YN (yttrium mononitride), slab cut parallel to the (001) plane, around 15 angstroms thick, outermost yttrium swapped out for lanthanum
functional: SCAN
calculated Eg^dir: 0.597 eV

YNbO4 (P2/c)
functional: AM05
calculated Eg^dir: 3.600 eV
measured: YNbO4 (C2/c): band gap 4.1 eV

C2 Si1 Ti1 (No. 186), (11-20) surface, 6.4-Å-thick slab
functional: optB88-vdW
calculated Eg^dir: 0.938 eV

Tl2O (thallous oxide) (No. 166), ultrathin sheet, thickness of 4 layers
functional: PBE+D3(BJ)
calculated Eg^dir: 0.829 eV

In2 S1 Se1 (No. 186), ultrathin sheet, thickness of 3 layers
functional: HSE06@PBE
calculated Eg^dir: 1.641 eV

Cs2S3 (dicesium trisulfide) (No. 36), (100) surface, 15.1-Å-thick slab
functional: PW91
calculated Eg^dir: 1.471 eV

Al1 As3 Ga2 (No. 156)
functional: MS2
calculated Eg^dir: 0.903 eV

Pb3 S1 Se1 Te1 (No. 156)
functional: HSE06@PBE
calculated Eg^dir: 0.618 eV

Al1 N2 Sc1 (No. 12), (010) surface, 7.6-Å-thick slab
functional: HSE03
calculated Eg^dir: 1.691 eV

HfZrO4 (HZO) (No. 4), (001) surface, 10.4-Å-thick slab
functional: GGA-PBEsol
remark: doubtful
calculated Eg^dir: 3.103 eV

2H-zinc(II) selenide, (11-20) surface, 7.9-Å-thick slab
functional: GGA-PBEsol
calculated Eg^dir: 2.167 eV
measured: bulk ZnSe (wurtzite, P63mc): band gap 2.8 eV

Ba1 S2 Sn1 (No. 14)
functional: GGA-PBE
calculated Eg^dir: 1.763 eV
measured: band gap 2.4 eV (monoclinic)

AlGa2P3 (Cmc21), (100) surface, 11.6 Å film
functional: PBE0@PBE
calculated Eg^dir: 3.131 eV

ZrS2 (zirconium(IV) sulfide) (No. 14), (010) surface, 9.5-Å-thick slab
functional: PBE0@PBE
calculated Eg^dir: 2.779 eV

half-Heusler lithium zinc nitride
functional: HSE06@PBE
calculated Eg^dir: 1.923 eV
measured: band gap 1.98 eV (photoacoustic spectroscopy)

BiSI (bismuth sulfide iodide) (No. 62), (010) surface, 4.2-Å-thick slab
functional: HSE06@PBE
calculated Eg^dir: 2.624 eV
measured: bulk BiSI (Pnma): smallest direct gap 1.63 eV (room-temperature photoluminescence peak)

wurtzite ZnTe (P63mc), (10-10) surface, 3.7 Å film
functional: GGA-PBEsol
calculated Eg^dir: 2.208 eV
measured: ZnTe (P63mc): band gap 2.3 eV (nanostructure, micro-photoluminescence of single nanowires at room temperature)

Al1 Ga1 O3 (No. 148), (0001) surface, 17.7-Å-thick slab
functional: HSE06@PBE
calculated Eg^dir: 5.601 eV
measured: Al1 Ga1 O3 (alloy, R-3c): band gap 6.45 eV (film, XPS energy-loss onset)

wurtzite cadmium(II) sulfide (No. 186)
functional: GGA-PBE
calculated Eg^dir: 1.112 eV
measured: band gap 2.42 eV

hexagonal lanthanum(III) oxide, (10-11) surface, 8.9-Å-thick slab
functional: HSE06@PBE
calculated Eg^dir: 2.510 eV
measured: La2O3 (C-form, Ia-3): optical gap 5.6 eV (film, onset of strong absorption, UV absorption edge)

Al1 Ga1 N2 (No. 156), (11-20) surface, 7.9-Å-thick slab
functional: HSE06@PBE
calculated Eg^dir: 3.265 eV

Na1 S2 Yb1 (No. 166), (11-20) surface, 3.9-Å-thick slab
functional: HSEsol
remark: 4f levels left out
calculated Eg^dir: 4.007 eV

Cs2ClI (R-3m), (11-20) surface, 10.0 Å film
functional: PW91
calculated Eg^dir: 3.659 eV

C2 Si1 Sn1 (No. 160), (11-20) surface, 8.4-Å-thick slab
functional: GGA-PBE
remark: doubtful: the gap is so narrow that the bands may be crossed or inverted
calculated Eg^dir: 0.260 eV